DFT results

Co1 Fe1 Ni1 Pt1 (P4mm) by DFT (PBE) => net magnetic moment μ 1.39 Bohr magnetons per atom; vs measured: Fe0.25Co0.25Ni0.25Pt0.25 (alloy, Fm-3m): saturation moment per atom = 1.464 μB (magnetization isotherm at 50 K)
Co (Fm-3m), (001) surface, 12.1 Å film by rev-vdW-DF2 => net magnetic moment μ 1.64 Bohr magnetons per atom
Fe1 Ni1(11-20) surface (P-6m2), 6.2 Å film by DFT (PBEsol) => net magnetic moment μ 1.74 Bohr magnetons per atom
CoMg4O5 (Immm) by DFT-LDA => net magnetic moment μ 0.30 Bohr magnetons per atom
Co1 O2 Sr1 (P3_121) by DFT-LDA => net magnetic moment μ 0.74 Bohr magnetons per atom
Cd1 Ni1 Se2(11-20) surface (R3m), 4.1 Å film by DFT (PBEsol) => net magnetic moment μ 0.17 Bohr magnetons per atom
1T-chromium ditelluride by rev-vdW-DF2 => net magnetic moment μ 0.81 Bohr magnetons per atom; vs measured: saturation moment per atom = 0.7 μB (magnetisation)
Hf1 O8 Ti1 V2 (P1) by SCAN => net magnetic moment μ 0.17 Bohr magnetons per atom
VSe (P63/mmc), (11-20) surface, 3.6 Å film by DFT (PBE) (remark: not the ground state) => net magnetic moment μ 1.31 Bohr magnetons per atom
Co6 Ni3 Ta1 V2 (R-3m) by r2SCAN meta-GGA (remark: doubtful) => net magnetic moment μ 0.28 Bohr magnetons per atom
Co1 Cu1(11-20) surface (R-3m), 7.5 Å film by DFT (PBEsol) => net magnetic moment μ 0.86 Bohr magnetons per atom
perovskite calcium ruthenium trioxide by DFT (PBEsol) => net magnetic moment μ 0.23 Bohr magnetons per atom
EuLuV2Se8 (I-4m2) by DFT (PBEsol) => net magnetic moment μ 0.52 Bohr magnetons per atom
Heusler VCo2Sn by RPBE => net magnetic moment μ 0.75 Bohr magnetons per atom; vs measured: saturation moment per atom = 0.3 μB (L2_1)
hexagonal close-packed nickel(11-20) surface, 6.2 Å film by DFT (PBE) => net magnetic moment μ 0.68 Bohr magnetons per atom
Ag1 Fe3 Ni2 Pt6 (C2/m) by r2SCAN meta-GGA => net magnetic moment μ 1.20 Bohr magnetons per atom